[DFT-PBEsol] wurtzite zinc sulfide [P6_3mc], initialized in the wurtzite phase: energy of formation = -0.82 eV/atom; vs measured: ZnS (β, F-43m): formation enthalpy -203 kJ/mol
[PET-OMat-S (machine-learned potential)] Ba2MnFeO6 [P4/mmm], +1% biaxial strain in the (001) plane: energy relative to the unstrained cell = 1.595 meV/atom, mean in-plane stress, positive in tension = 1.895 GPa
[PBE+D3(BJ)] C1 Ge2 O2 [I-4m2]: energy of formation = -0.68 eV/atom
[hybrid DFT (HSE06)] LaN [P63mc], on the lattice of AcN: computed smallest direct gap = 2.685 eV
[DFT-PBEsol] Br1 Cl1 N2 Th2 [P2_1/m], +1.5% equibiaxial strain in (001) (remark: doubtful): hole mass (harmonic mean over directions) = 1.113 m_e
[DFT-PBEsol] Hg1 Na4 P2 [R-3m]: lowest optical phonon at the zone centre (negative if imaginary) = 42.12 cm⁻¹
[SevenNet-l3i5 (machine-learned potential)] TiSiO4 (titanium orthosilicate) [Cmmm], ε = +4.5% along [001], all other strain components zero: energy relative to the unstrained cell = 26.68 meV/atom, uniaxial stress, positive in tension = 19.69 GPa
[SevenNet-l3i5 (machine-learned potential)] Cd2 Cu2 S3 Se1 [Cm]: bulk modulus = 57 GPa
[DFT-PBE] Ta2Hf2CN3 [P-6m2], on the lattice of Ta2Nb2CN3: mean distance to the nearest neighbour = 2.207 Å, mean distance from the Hf site to its 6 nearest neighbours = 2.237 Å
[DFT (r2SCAN)] Mg5 O6 Zn1 [C2/m] (remark: doubtful: it includes the strain energy of another functional's geometry): energy of formation = -2.79 eV/atom
[DFT-PBE] C2 Si1 Ti1 [P3m1], -2.4% equibiaxial strain in (0001) (remark: doubtful): mean electron mass = 0.39 m_e
[PBE+D3] wurtzite gallium antimonide, ε = +2.4% along [11-20], all other strain components zero: computed band gap = 0.00 eV; vs measured: GaSb (P63mc): band gap 0.84 eV (nanostructure, monochromated valence EELS onset)
[PET-OMAD-S+D3(BJ) (machine-learned potential)] γ-gallium selenide [R3m]: bulk modulus = 39 GPa; vs measured: GaSe (P-6m2): bulk modulus 35.5 GPa (synchrotron X-ray diffraction in a diamond anvil cell)
[DFT-PBE] Ge1 O8 Zr3 [I-42m], under uniaxial strain of +1% in the [110] direction: energy relative to the unstrained cell = 0.795 meV/atom, uniaxial stress, positive in tension = 2.440 GPa
[DFT-PBEsol] Cs1 O6 Te2 [R-3m], +2% equibiaxial strain in (11-20): lattice constant a = 7.435 Å, lattice constant c = 18.69 Å, density = 5.475 g/cm³, mean distance to the nearest neighbour = 2.101 Å, shortest distance from O to its first shell of neighbours = 1.935 Å, longest distance from O to its first shell of neighbours = 2.123 Å; vs measured: unstrained Cs1 O6 Te2 (R-3m): a = 7.279, c = 18.3 Å (298 K, diffraction)
[SevenNet-l3i5 (machine-learned potential)] Ag2 Co1 Ru1 [Fm-3m] (remark: without LO-TO splitting): top optical phonon = 192 cm-1
[DFT (r2SCAN)] SnGe3Se2Te2 [Pm] (remark: doubtful: it includes the strain energy of another functional's geometry): energy of formation = -0.13 eV/atom
[DFT (r2SCAN)] C1 N2 Nb3 [C2/m]: volume = 10.9 Å³/atom
[PET-MAD-S 1.6 (machine-learned potential)] gray tin (tin): bulk modulus = 38 GPa; vs measured: bulk modulus 43 GPa (diamond cubic (alpha))
[SevenNet-0+D3(BJ) (machine-learned potential)] Mo2 Se3 Te1 [P-3m1]: volume = 21.2 Å³/atom
[PET-OMat-S (machine-learned potential)] As3 Ga8 P5 [Pm], +1% equibiaxial strain in (100): volume = 22.3 Å³/atom
[PET-OMat-S (machine-learned potential)] Ca4Sc2Mn2O11 [P4/mmm] (remark: not the ground state): shear modulus (Hill average) = 68.51 GPa, Young's modulus (Hill average) = 175.3 GPa, elastic constant C11 = 290.9 GPa, elastic constant C12 = 96.98 GPa, elastic constant C13 = 59.43 GPa, elastic constant C33 = 206.8 GPa
[DFT-PBEsol] Ge1 O6 Si2 [C2] (remark: doubtful): hole mass (harmonic mean over directions) = 3.296 m_e
[DFT-PBE] fcc indium: density of states within about 0.2 eV of the Fermi level = 0.485 states/eV per atom, shear modulus (Hill average) = 3.05 GPa, Young's modulus (Hill average) = 8.89 GPa, elastic constant C11 = 35.61 GPa, elastic constant C12 = 34.66 GPa, elastic constant C44 = 8.03 GPa; vs measured: In (I4/mmm): Young's modulus 10.8 GPa (in tension); In (face-centred tetragonal, I4/mmm): shear modulus 3.73 GPa